Computed values

crystal, space group, case, functional, remark, net magnetic moment [μB per atom], experiment
CoIrF6, P3, -, DFT-PBEsol, doubtful, 0.33, -
Ni3PdCo, Imm2, -, DFT-r2SCAN, -, 0.88, -
VTiCr2N4, Cm, -, DFT-r2SCAN, doubtful, 0.00, -
C8H20AsLiO4, C2/c, at 9 GPa, r2SCAN+D3(BJ), -, 0.06, -
PtNp, Cmcm, "+3% biaxial strain in the (001) plane, other dimensions held", DFT-PBEsol, -, 2.00, -
NiCrY2Ge4, Amm2, -, DFT-r2SCAN, not the ground state, 0.49, -
IrFeMg, Imma, spins 90° spiral, DFT (LDA), -, 0.00, -
Nd3GeN, Pm-3m, -, DFT (LDA), -, 2.13, -
EuF3 (europium(III) fluoride), P63/m, -, DFT-HSE06, -, 1.50, -
NpRu2Si2, I4/mmm, -, LDA (VWN), -, 0.69, -
TlMoOCl4, C2, "+3% uniaxial strain along [001], other dimensions held", DFT-r2SCAN, -, 0.14, -
CsRuO3, P21/c, -, r2SCAN0, not the ground state; doubtful, 0.20, -
CrAsSe, Pca21, spins up-up-down-down, DFT-PBEsol, -, 0.00, -
CrTe2 (chromium ditelluride), C2/m, -, rev-vdW-DF2, -, 0.80, CrTe2 (P-3m1): saturation moment per atom 0.5667 μB
bcc iron, -, "+3% biaxial strain in the (110) plane, other dimensions held", LDA (VWN), -, 2.16, "unstrained Fe (bcc, Im-3m): saturation moment per atom 2.2 μB (0 K)"
V2MgO4, Cmcm, spins alternating (010) planes, DFT-r2SCAN, -, 0.00, -
Ni5Rh4Ru, P3m1, "+2.25% biaxial strain in the (0001) plane, other dimensions held", DFT-r2SCAN, -, 0.60, -
Fe2S3 (iron(III) sulfide), P-31c, -, DFT-HSE06, -, 0.40, -
Cr2Nb2TaN5, Imm2, at 10 GPa, DFT-r2SCAN, -, 0.50, -
NiMgO2, Pmmm, -, DFT-HSE06, -, 0.00, -
CrCdTlCl6, P312, -, sX-LDA, -, 0.33, -
Ni8N, Fm-3m, spins alternating (111) planes, DFT-r2SCAN, -, 0.00, -
Ir2Co5, C2/m, -, DFT-PBEsol, -, 0.67, -
Sr3TiFe2O9, P4/mmm, -0.8% uniaxial strain along [110], TASK, -, 0.53, -
MnRbCs2O4, Imm2, spins parallel, LDA+U, -, 0.25, -
CrCo2S4, I-42m, -, DFT (LDA), -, 0.05, -
AgEu, Pnma, -, LDA (VWN), -, 3.57, -
Cu2MnSnS4 (copper manganese tin sulfide), Aem2, -, DFT-HSE06, -, 0.62, "Cu2MnSnS4 (I-42m): saturation moment per atom 0.5875 μB (in a saturating field, 1.4 K, vibrating-sample magnetometry)"
LaCoNb2O7Br, P4/mmm, "+1.5% biaxial strain in the (001) plane, other dimensions held", DFT-PBEsol, -, 0.25, -
Mn6GaGe, P4/mmm, -, HSEsol, -, 0.99, -
FePtPdNi, Pmm2, -3.6% biaxial strain in the (100) plane, AM05, -, 1.11, -
Fe2YbGe2, I4/mmm, spins alternating (001) planes, DFT-r2SCAN, -, 0.00, -